intermetallic Ti2WNi [Immm] by DFT (PBEsol) => density of states within about 0.4 eV of the Fermi energy 0.682 states/eV per atom
K2PtSe2 (potassium platinum selenide) [Immm], +2.25% shear deformation between [100] and [010] by r2SCAN meta-GGA => minimum optical phonon frequency ω_min at the Γ point (imaginary modes negative) 65.43 cm^-1, orientationally averaged electronic relative permittivity ε_r,∞ 5.507, long-wavelength index of refraction (isotropic average) 2.347
intermetallic Hf2VW [Fm-3m] by HSE06 hybrid DFT => total magnetic moment per atom 0.60 μ_B/atom
NbMo2AlC2 (niobium molybdenum aluminum carbide) [P6_3/mmc] by DFT (PBEsol) (remark: without LO-TO splitting) => maximum zone-center phonon frequency (no LO-TO splitting) 699 cm^-1
LiH (lithium hydride) [R3m], -3% biaxial strain parallel to (0001) by DFT (PBEsol) (remark: without LO-TO splitting) => maximum zone-center phonon frequency (no LO-TO splitting) 1165 cm^-1; vs experimental value: unstrained LiH (Fm-3m): highest zone-centre phonon = 590.4 cm⁻¹ (zone-centre TO phonon)
SnSiGe2 [Pmm2] by HSE06 hybrid DFT => calculated direct gap E_g,dir 0.524 eV
WTa2GeSi5 [C2] by PET-OMat-S (machine-learned potential) => K_0 186 GPa
Nb3CrC4 (niobium chromium carbide) [Pm-3m] by DFT (PBEsol) => mean atomic volume 10.6 Å3/atom